Q: What does r²SCAN give for V3CP [Cmcm] (-0.5% biaxial strain in the (001) plane)?
A: The volume is 11.1 Å³ per atom.

Task: estimate the r2SCAN+rVV10 result for orthorhombic MnCo2B4 [No. 71].
Answer: volume 7.5 Å³ per atom

Q: What does PBEsol give for hexagonal CsTiI3 [No. 194]?
A: The volume is 36.6 Å³ per atom.

Task: estimate the HSE12s+SOC result for Pt4AgPdPb2 [I4/mmm].
Answer: volume 17.1 Å³ per atom

Q: What does r2SCAN+SOC give for orthorhombic CaAgZnSi2 [No. 22] (chemically ordered, F222)?
A: The volume is 18.4 Å³ per atom.

Task: estimate the r²SCAN result for tetragonal YMnRuGe2 [No. 119].
Answer: volume 17.4 Å³ per atom

Task: estimate the PBEsol result for BeO [Fm-3m].
Answer: volume 5.9 Å³ per atom
In the lab, BeO (P63mc) shows a volume of 6.90 Å³/atom (diffraction).

Task: estimate the r²SCAN result for triclinic SrAg2SiS3Se [No. 1].
Answer: volume 22.8 Å³ per atom

Q: What does r2SCAN+rVV10 give for tetragonal Hf4CN [No. 109]?
A: The volume is 15.7 Å³ per atom.

Q: What does r²SCAN give for orthorhombic Mg2Hg3SeTe4 [No. 71]?
A: The volume is 26.7 Å³ per atom.

Task: estimate the PBEsol result for orthorhombic IrCo5Al6 [No. 65].
Answer: volume 11.7 Å³ per atom

Q: What does PBEsol give for hexagonal UCoAl4 [No. 189]?
A: The volume is 16.0 Å³ per atom.
When it is measured, the volume is 16.61 Å³/atom (293 K, diffraction).